Computed values

We ran r²SCAN on Cd3BiNAs2 [P-6m2] (at 1.5 GPa) and found that its volume is 25.9 Å³/atom. When Pb₃Sr [Pm3̄m] is calculated with r²SCAN, the lattice constant a is 5.010 Å, the density is 9.367 g/cm³, the mean distance to the nearest neighbour is 3.542 Å, the shortest distance from Pb to its first shell of neighbours is 3.542 Å and the longest distance from Pb to its first shell of neighbours is 3.542 Å. When orthorhombic PbCsBr₃ [Pnma] is calculated with r²SCAN, the calculated smallest direct gap is 3.362 eV. We ran GGA-PBEsol on a nanosheet of ZnGeCl₆ (remark: without LO-TO splitting) and found that its highest zone-center phonon is 350 cm-1. When FeNdLaO₄ [I4mm] is calculated with r²SCAN (remark: doubtful: it includes the strain energy of another functional's geometry), the formation energy is -2.97 eV/atom. We ran PBE0@PBE on ZnMgO₂ [P4/mmm] (+3% biaxial strain in the (001) plane, other dimensions held) and found that its calculated band gap is 3.76 eV. As measured, Mg0.5Zn0.5O (alloy) has a band gap of 4.5 eV (film). When AlV₂ [P4₂/mnm] is calculated with r²SCAN, the volume is 13.8 Å³/atom. When Au₂BC₂ [I4/mmm] is calculated with SevenNet-l3i5 (machine-learned potential), the formation energy is 1.20 eV/atom. When Ge₂S₃Se [P3m1] is calculated with PBE+D3(BJ), the volume is 20.0 Å³/atom. We ran GGA-PBEsol on half-Heusler SnPtTi (-1.5% biaxial strain in the (001) plane) and found that its volume is 19.2 Å³/atom. In experiments on unstrained SnPtTi (F-43m), the volume is 19.48 Å³/atom (diffraction). We ran PET-OMat-S+D3(BJ) (machine-learned potential) on SiS₂ [I4̄2d] (on the lattice of GeS2) (remark: doubtful: it relaxed to a cell whose proportions differ from the given one's by over 8%; without LO-TO splitting) and found that its highest zone-center phonon is 514 cm-1. Experimentally, unstrained SiS2 (bulk chain structure of edge-sharing tetrahedra, Ibam) has a highest zone-centre phonon of 630 cm⁻¹ (Raman). We ran GGA-PBEsol on BiHfSrLiO₆ [F4̄3m] and found that its density is 6.959 g/cm³, its mean distance to the nearest neighbour is 2.209 Å, its lattice constant a is 8.202 Å and its mean distance from the Li site to its 12 nearest neighbours is 2.900 Å. When TiBiRu2O6 [R3] is calculated with GGA-PBEsol, the volume is 11.5 Å³/atom. We ran GGA-PBEsol on SnMgO₂ [P2₁/m] and found that its volume is 15.9 Å³/atom. We ran GGA-PBE on Pb₅SnC₄Ge₂ [P3m1] and found that its density of states within about 0.4 eV of the Fermi level is 0.268 states/eV per atom. We ran PET-OMAD-S (machine-learned potential) on Al₂GaAsSb₂ [P3m1] and found that its formation energy is -0.19 eV/atom. We ran GGA-PBEsol on Cd₂Ca₂O₃S [P4/mmm] and found that its density is 5.145 g/cm³, its mean distance to the nearest neighbour is 2.305 Å, its lattice constant a is 3.627 Å, its lattice constant c is 9.448 Å and its mean distance from the Ca site to its 6 nearest neighbours is 2.497 Å. We ran GGA-PBE on VTaO₄ [Cmmm] (+1.6% biaxial strain in the (001) plane) (remark: doubtful) and found that its energy relative to the unstrained cell is 5.831 meV/atom. When GaCuPCl [R3m] is calculated with PET-MAD-S 1.6 (machine-learned potential), the lowest optical phonon at the zone centre (negative if imaginary) is 43.60 cm⁻¹. When SnSiGeO6 [P1] is calculated with GGA-PBEsol (remark: doubtful), the hole mass (harmonic mean over directions) is 3.889 m_e. We ran rigid-ion Morse (force field) on SnGeSi₂O₈ [Cmm2] (-2% biaxial strain in the (001) plane) and found that its volume is 9.2 Å³/atom. We ran DFT-LDA on TiPbO₃ [P4mm] and found that its volume is 12.0 Å³/atom. As measured, it has a volume of 12.68 Å³/atom (298 K, diffraction). When wurtzite GaP (-2% biaxial strain in the (10-10) plane) is calculated with DFT-LDA, the energy relative to the unstrained cell is 10.16 meV/atom and the mean in-plane stress, positive in tension is -4.068 GPa. We ran GGA-PBEsol on defect chalcopyrite Ga₂CdTe₄ (+1.2% biaxial strain in the (001) plane) and found that its energy relative to the unstrained cell is 0.906 meV/atom and its mean in-plane stress, positive in tension is 0.410 GPa. When Zn₂Pb₂Se₂TeS [P3m1] is calculated with DFT-LDA, the calculated band gap is 0.49 eV. When inverse spinel SnMg₂O₄ [Imma] (+4.5% shear strain between [010] and [001]) is calculated with HSE06@PBE, the calculated smallest direct gap is 4.127 eV. When a nanosheet of HgGeTe₂ (+1.2% biaxial strain in its plane) is calculated with HSE (remark: doubtful), the electron affinity is 4.91 eV. When CuGe₂Sn₃O₆ [P4mm] is calculated with rev-vdW-DF2, the lattice constant a is 3.769 Å, the lattice constant c is 13.63 Å, the density is 5.669 g/cm³ and the mean distance to the nearest neighbour is 2.118 Å. We ran GW (G0W0@PBE) on B1 LiCl (-1% biaxial strain in the (110) plane) and found that its calculated band gap is 9.27 eV. Experimentally, unstrained LiCl (rock salt, Fm-3m) has a band gap of 9.4 eV (mostly low-temperature values). We ran GGA-PBEsol on Sc₂Lu₂Si₃ [P6̄m2] (at 6 GPa) and found that its density of states within about 0.2 eV of the Fermi level is 0.638 states/eV per atom. We ran HSE06@PBE on CdAg₂SiSe₄ [C2] and found that its calculated band gap is 1.67 eV. We ran r²SCAN on ZnO [F-43m] and found that its electron effective mass is 0.18 m_e. In the lab, ZnO (wurtzite, P63mc) shows an electron mass of 0.28 m_e (isotropic).